Computed values

[DFT-r2SCAN] tetragonal ZrTiSi (P4/nmm, No. 129): resistivity from phonons at 300 K (in the basal plane) = 30.75 μΩ cm, resistivity from phonons at 300 K (along c) = 86.99 μΩ cm, electron-phonon coupling constant λ = 0.453, electrons' mean free path at 300 K = 3.367 nm
[DFT-PBEsol] h-zirconium ruthenium phosphide (P-62m, No. 189) (remark: doubtful): resistivity from phonons at 300 K (in the basal plane) = 376.7 μΩ cm, resistivity from phonons at 300 K (along c) = 74.91 μΩ cm, electron-phonon coupling constant λ = 1.784, electrons' mean free path at 300 K = 1.088 nm [experiment: electron–phonon coupling constant 0.79 (by McMillan's formula, from Tc and the specific-heat Debye temperature)]
[DFT-PBEsol] tetragonal RhCu (P4/nmm, No. 129): resistivity from phonons at 300 K (in the basal plane) = 11.99 μΩ cm, resistivity from phonons at 300 K (along c) = 14.55 μΩ cm, electron-phonon coupling constant λ = 0.275, electrons' mean free path at 300 K = 7.407 nm
[DFT-PBEsol] rock-salt lanthanum monoxide (Fm-3m, No. 225), (001) plane strained biaxially by +1.5%: resistivity from phonons at 300 K (in the basal plane) = 17.09 μΩ cm, resistivity from phonons at 300 K (along c) = 16.28 μΩ cm, electron-phonon coupling constant λ = 0.606, electrons' mean free path at 300 K = 5.553 nm [experiment: unstrained LaO (Fm-3m): electron–phonon coupling constant 0.68 (polycrystal, by McMillan's formula, McMillan equation); unstrained LaO (NaCl type, Fm-3m): resistivity 270 μΩ cm (300 K)]
[DFT-r2SCAN] tetragonal Ba2SrMg (P4/mmm, No. 123): resistivity from phonons at 300 K (in the basal plane) = 54.19 μΩ cm, resistivity from phonons at 300 K (along c) = 72.61 μΩ cm, electron-phonon coupling constant λ = 0.352, electrons' mean free path at 300 K = 5.529 nm
[DFT-r2SCAN] hexagonal Y3PdAl3Si2 (P-62m, No. 189): resistivity from phonons at 300 K (in the basal plane) = 44.88 μΩ cm, resistivity from phonons at 300 K (along c) = 64.45 μΩ cm, electron-phonon coupling constant λ = 0.463, electrons' mean free path at 300 K = 6.049 nm
[DFT-r2SCAN] tetragonal SrAgGaN (P4/nmm, No. 129): resistivity from phonons at 300 K (in the basal plane) = 18.77 μΩ cm, resistivity from phonons at 300 K (along c) = 210.2 μΩ cm, electron-phonon coupling constant λ = 0.446, electrons' mean free path at 300 K = 10.53 nm
[DFT-r2SCAN] tetragonal TiNbCu2 (P4/mmm, No. 123) (remark: doubtful): resistivity from phonons at 300 K (in the basal plane) = 21.90 μΩ cm, resistivity from phonons at 300 K (along c) = 29.97 μΩ cm, electron-phonon coupling constant λ = 0.884, electrons' mean free path at 300 K = 3.317 nm
[DFT-r2SCAN] tetragonal Hf2ZnIn (P4/mmm, No. 123): resistivity from phonons at 300 K (in the basal plane) = 32.20 μΩ cm, resistivity from phonons at 300 K (along c) = 103.6 μΩ cm, electron-phonon coupling constant λ = 0.671, electrons' mean free path at 300 K = 3.869 nm
[DFT-r2SCAN] tetragonal TiGa2Al (I-4m2, No. 119): resistivity from phonons at 300 K (in the basal plane) = 10.45 μΩ cm, resistivity from phonons at 300 K (along c) = 12.19 μΩ cm, electron-phonon coupling constant λ = 0.209, electrons' mean free path at 300 K = 13.64 nm
[DFT-r2SCAN] tetragonal NiAgIn4 (P4/mmm, No. 123): resistivity from phonons at 300 K (in the basal plane) = 6.936 μΩ cm, resistivity from phonons at 300 K (along c) = 9.682 μΩ cm, electron-phonon coupling constant λ = 0.326, electrons' mean free path at 300 K = 14.92 nm
[DFT-PBEsol] tetragonal TaTiSi (I4/mmm, No. 139), at the lattice parameters of ZrTiSi: resistivity from phonons at 300 K (in the basal plane) = 25.24 μΩ cm, resistivity from phonons at 300 K (along c) = 61.53 μΩ cm, electron-phonon coupling constant λ = 0.427, electrons' mean free path at 300 K = 4.717 nm
[DFT-PBEsol] tetragonal Sc3Zn2Cd (P4/mmm, No. 123), at the lattice parameters of Sc3Zn2In: resistivity from phonons at 300 K (in the basal plane) = 34.94 μΩ cm, resistivity from phonons at 300 K (along c) = 34.22 μΩ cm, electron-phonon coupling constant λ = 0.311, electrons' mean free path at 300 K = 3.986 nm
[DFT-PBEsol] tetragonal TaV (P4/mmm, No. 123), superlattice, 3/3 stacking: resistivity from phonons at 300 K (in the basal plane) = 24.22 μΩ cm, resistivity from phonons at 300 K (along c) = 38.99 μΩ cm, electron-phonon coupling constant λ = 1.232, electrons' mean free path at 300 K = 2.007 nm [experiment: Ta0.5V0.5 (alloy, Im-3m): electron–phonon coupling constant 0.558 (by McMillan's formula, McMillan formula)]
[DFT-PBEsol] rhombohedral Sr2AuAl (R3m, No. 160), at the lattice parameters of Sr2PdAl: resistivity from phonons at 300 K (in the basal plane) = 44.37 μΩ cm, resistivity from phonons at 300 K (along c) = 76.31 μΩ cm, electron-phonon coupling constant λ = 0.519, electrons' mean free path at 300 K = 3.947 nm
[DFT-r2SCAN] hexagonal Mo2Si2C (P6_3/mmc, No. 194): resistivity from phonons at 300 K (in the basal plane) = 36.34 μΩ cm, resistivity from phonons at 300 K (along c) = 70.88 μΩ cm, electron-phonon coupling constant λ = 1.019, electrons' mean free path at 300 K = 2.728 nm
[DFT-r2SCAN] Co2PdSi2 (P4/mbm): resistivity from phonons at 300 K (in the basal plane) = 22.72 μΩ cm, resistivity from phonons at 300 K (along c) = 12.09 μΩ cm, electron-phonon coupling constant λ = 0.276, electrons' mean free path at 300 K = 7.627 nm
[DFT-r2SCAN] tetragonal NiAu3 (P4/mmm, No. 123): resistivity from phonons at 300 K (in the basal plane) = 3.522 μΩ cm, resistivity from phonons at 300 K (along c) = 3.261 μΩ cm, electron-phonon coupling constant λ = 0.108, electrons' mean free path at 300 K = 30.97 nm
[DFT-r2SCAN] hexagonal Y3CuAl3Ge2 (P-62m, No. 189): resistivity from phonons at 300 K (in the basal plane) = 35.82 μΩ cm, resistivity from phonons at 300 K (along c) = 45.90 μΩ cm, electron-phonon coupling constant λ = 0.416, electrons' mean free path at 300 K = 5.913 nm
[DFT-PBEsol] rhombohedral Zr3O (R-3c, No. 167), at the lattice parameters of Zr3N (remark: doubtful): resistivity from phonons at 300 K (in the basal plane) = 82.91 μΩ cm, resistivity from phonons at 300 K (along c) = 37.30 μΩ cm, electron-phonon coupling constant λ = 0.221, electrons' mean free path at 300 K = 5.707 nm
[DFT-r2SCAN] hexagonal Cd5Ag (P-6m2, No. 187), at the lattice parameters of Au5Ag: resistivity from phonons at 300 K (in the basal plane) = 4.467 μΩ cm, resistivity from phonons at 300 K (along c) = 4.104 μΩ cm, electron-phonon coupling constant λ = 0.211, electrons' mean free path at 300 K = 29.43 nm
[DFT-PBEsol] tetragonal MgY2 (P4/mmm, No. 123): resistivity from phonons at 300 K (in the basal plane) = 84.67 μΩ cm, resistivity from phonons at 300 K (along c) = 111.5 μΩ cm, electron-phonon coupling constant λ = 0.608, electrons' mean free path at 300 K = 2.035 nm
[DFT-r2SCAN] tetragonal LaTa2Ir2 (I4/mmm, No. 139): resistivity from phonons at 300 K (in the basal plane) = 14.52 μΩ cm, resistivity from phonons at 300 K (along c) = 29.49 μΩ cm, electron-phonon coupling constant λ = 0.323, electrons' mean free path at 300 K = 8.059 nm
[DFT-r2SCAN] Ta3V2CN4 (P-6m2): resistivity from phonons at 300 K (in the basal plane) = 27.59 μΩ cm, resistivity from phonons at 300 K (along c) = 309.4 μΩ cm, electron-phonon coupling constant λ = 0.321, electrons' mean free path at 300 K = 5.944 nm